PbBi2CdO6 (space group R3) was studied in r2SCAN, where its max. phonon frequency equals 550 cm^-1, its mean vibrational frequency equals 255 cm^-1, its first-moment Debye temperature equals 490 K, its largest phonon band gap equals 13 cm^-1, its zero-point energy equals 47.5 meV per atom and its heat capacity per unit mass at constant volume and 298 K equals 0.256 J/(g K).
K6Na3AlSb4 (space group P63/mmc) was studied in r²SCAN+rVV10, where its max. phonon frequency equals 335 cm^-1, its mean vibrational frequency equals 114 cm^-1, its first-moment Debye temperature equals 218 K, its largest phonon band gap equals 127 cm^-1, its zero-point energy equals 21.2 meV per atom and its heat capacity per unit mass at constant volume and 298 K equals 0.414 J/(g K).
AlAsSe3 (space group C2/m) was studied in r²SCAN+rVV10, where its max. phonon frequency equals 407 cm^-1, its highest zone-centre LO frequency equals 406 cm^-1, its mean vibrational frequency equals 174 cm^-1, its first-moment Debye temperature equals 333 K, its largest phonon band gap equals 8 cm^-1 and its zero-point energy equals 32.3 meV per atom.
Nd2(SO4)3 (space group C2/c) was studied in r2SCAN, where its max. phonon frequency equals 1325 cm^-1, its highest zone-centre LO frequency equals 1325 cm^-1, its mean vibrational frequency equals 495 cm^-1, its first-moment Debye temperature equals 950 K, its largest phonon band gap equals 330 cm^-1 and its zero-point energy equals 92.1 meV per atom.
GaVF6 (space group R-3) was studied in r²SCAN+U, where its max. phonon frequency equals 677 cm^-1, its highest zone-centre LO frequency equals 674 cm^-1, its mean vibrational frequency equals 311 cm^-1, its first-moment Debye temperature equals 597 K, its largest phonon band gap equals 32 cm^-1 and its zero-point energy equals 57.9 meV per atom.
Within r²SCAN+rVV10, CaMg2Sb2 (space group P-3m1) is found to have a max. phonon frequency of 293 cm^-1, a highest zone-centre LO frequency of 265 cm^-1, a mean vibrational frequency of 159 cm^-1, a first-moment Debye temperature of 306 K, a largest phonon band gap of 7 cm^-1 and a zero-point energy of 29.6 meV per atom.
AgScTe2 (space group P-421m) was studied in r²SCAN+rVV10, where its max. phonon frequency equals 235 cm^-1, its highest zone-centre LO frequency equals 235 cm^-1, its mean vibrational frequency equals 114 cm^-1, its first-moment Debye temperature equals 219 K, its largest phonon band gap equals 14 cm^-1 and its zero-point energy equals 21.2 meV per atom.
Ba2SrWO6 (space group R-3) was studied in r2SCAN, where its max. phonon frequency equals 814 cm^-1.
Within r2SCAN, Mg2HgS3 (space group Fdd2) is found to have a max. phonon frequency of 402 cm^-1, a highest zone-centre LO frequency of 402 cm^-1, a mean vibrational frequency of 215 cm^-1, a first-moment Debye temperature of 412 K, a largest phonon band gap of 23 cm^-1 and a zero-point energy of 39.9 meV per atom.
Within r2SCAN, Nd3NiAlS7 (space group P63) is found to have a max. phonon frequency of 492 cm^-1, a highest zone-centre LO frequency of 490 cm^-1, a mean vibrational frequency of 206 cm^-1, a first-moment Debye temperature of 395 K, a largest phonon band gap of 70 cm^-1 and a zero-point energy of 38.3 meV per atom.
Within r2SCAN, Ca2AlTiSi2O9F (space group P1) is found to have a max. phonon frequency of 1044 cm^-1, a highest zone-centre LO frequency of 1029 cm^-1, a mean vibrational frequency of 450 cm^-1, a first-moment Debye temperature of 863 K, a largest phonon band gap of 177 cm^-1 and a zero-point energy of 83.6 meV per atom.
ScRuSi (space group P-62m) was studied in r2SCAN, where its max. phonon frequency equals 445 cm^-1, its mean vibrational frequency equals 250 cm^-1, its first-moment Debye temperature equals 480 K, its largest phonon band gap equals 0 cm^-1, its zero-point energy equals 46.6 meV per atom and its heat capacity per unit mass at constant volume and 298 K equals 0.376 J/(g K). When ScRuSi (orthorhombic Co2P-type (TiNiSi-type), Pnma) is measured, the Debye temperature is 388 K (calorimetric, low-temperature specific heat).
Within r2SCAN, kotoite-type Cd3(BO3)2 is found to have a max. phonon frequency of 1353 cm^-1, a highest zone-centre LO frequency of 1353 cm^-1, a mean vibrational frequency of 450 cm^-1, a first-moment Debye temperature of 863 K, a largest phonon band gap of 227 cm^-1 and a zero-point energy of 83.7 meV per atom.
Al2SnO4 (space group Ama2) was studied in r2SCAN, where its max. phonon frequency equals 994 cm^-1, its highest zone-centre LO frequency equals 994 cm^-1, its mean vibrational frequency equals 421 cm^-1, its first-moment Debye temperature equals 808 K, its largest phonon band gap equals 67 cm^-1 and its zero-point energy equals 78.3 meV per atom.
Within r2SCAN, SrCaFe2As2F2 (space group P4mm) is found to have a max. phonon frequency of 405 cm^-1, a highest zone-centre LO frequency of 401 cm^-1, a mean vibrational frequency of 192 cm^-1, a first-moment Debye temperature of 368 K, a largest phonon band gap of 0 cm^-1 and a zero-point energy of 35.7 meV per atom.
Within r²SCAN+rVV10, Hg2As3Br (space group C2/c) is found to have a max. phonon frequency of 274 cm^-1, a mean vibrational frequency of 125 cm^-1, a first-moment Debye temperature of 239 K, a largest phonon band gap of 27 cm^-1, a zero-point energy of 23.2 meV per atom and a heat capacity per unit mass at constant volume and 298 K of 0.203 J/(g K).
ScGaS3 (space group Pnma) was studied in r2SCAN, where its max. phonon frequency equals 415 cm^-1, its highest zone-centre LO frequency equals 415 cm^-1, its mean vibrational frequency equals 229 cm^-1, its first-moment Debye temperature equals 440 K, its largest phonon band gap equals 0 cm^-1 and its zero-point energy equals 42.7 meV per atom.
Nb5Si3 (space group I4/mcm) was studied in r2SCAN, where its max. phonon frequency equals 478 cm^-1, its mean vibrational frequency equals 253 cm^-1, its first-moment Debye temperature equals 486 K, its largest phonon band gap equals 41 cm^-1, its zero-point energy equals 47.1 meV per atom and its heat capacity per unit mass at constant volume and 298 K equals 0.317 J/(g K).
perovskite TmCoO3 was studied in r²SCAN+U, where its max. phonon frequency equals 702 cm^-1, its highest zone-centre LO frequency equals 702 cm^-1, its mean vibrational frequency equals 385 cm^-1, its first-moment Debye temperature equals 738 K, its largest phonon band gap equals 36 cm^-1 and its zero-point energy equals 71.5 meV per atom.
Ba2CdS3 (space group Pnma) was studied in r²SCAN+rVV10, where its max. phonon frequency equals 303 cm^-1, its highest zone-centre LO frequency equals 303 cm^-1, its mean vibrational frequency equals 149 cm^-1, its first-moment Debye temperature equals 285 K, its largest phonon band gap equals 0 cm^-1 and its zero-point energy equals 27.7 meV per atom.
LiHo3Ge2O8F2 (space group C2/c) was studied in r2SCAN, where its max. phonon frequency equals 827 cm^-1, its highest zone-centre LO frequency equals 827 cm^-1, its mean vibrational frequency equals 348 cm^-1, its first-moment Debye temperature equals 667 K, its largest phonon band gap equals 95 cm^-1 and its zero-point energy equals 64.7 meV per atom.
AuRhS2 (space group R-3m) was studied in r2SCAN, where its max. phonon frequency equals 440 cm^-1, its mean vibrational frequency equals 239 cm^-1, its first-moment Debye temperature equals 458 K, its largest phonon band gap equals 42 cm^-1, its zero-point energy equals 44.4 meV per atom and its heat capacity per unit mass at constant volume and 298 K equals 0.239 J/(g K).
Sr2AlVO5 (space group Ima2) was studied in r²SCAN+U, where its max. phonon frequency equals 876 cm^-1, its highest zone-centre LO frequency equals 869 cm^-1, its mean vibrational frequency equals 352 cm^-1, its first-moment Debye temperature equals 675 K, its largest phonon band gap equals 18 cm^-1 and its zero-point energy equals 65.4 meV per atom.
Within r2SCAN, Y4FeGa12 (space group Im-3m) is found to have a max. phonon frequency of 236 cm^-1, a mean vibrational frequency of 143 cm^-1, a first-moment Debye temperature of 274 K, a largest phonon band gap of 18 cm^-1, a zero-point energy of 26.6 meV per atom and a heat capacity per unit mass at constant volume and 298 K of 0.325 J/(g K).